| formula | space group | system | method | result | measured |
|---|---|---|---|---|---|
| Cd2Zn2S3Se | Cmm2 | +2.4% uniaxial strain along [010] | PBEsol | volume per atom 22.8 Å3/atom | - |
| CoPt₃ | No. 12 | +2.4% biaxial strain in the (001) plane | r²SCAN | total magnetic moment per atom 0.80 μ_B/atom | unstrained Co0.25Pt0.75 (Pm-3m): saturation moment per atom = 0.61 μB |
| TiAgIn | P63/mmc | - | r²SCAN | crystallographic density D_x 8.051 g/cm3; ⟨d_NN⟩ 2.782 Å; unit-cell edge length a 4.674 Å; lattice parameter c 5.900 Å; mean Ag-site bond distance (CN = 11) 2.950 Å | - |
| YSc2GaN4 | Cmmm | -1.6% biaxial strain in the (001) plane | PBEsol | calculated direct gap E_g,dir 0.298 eV | - |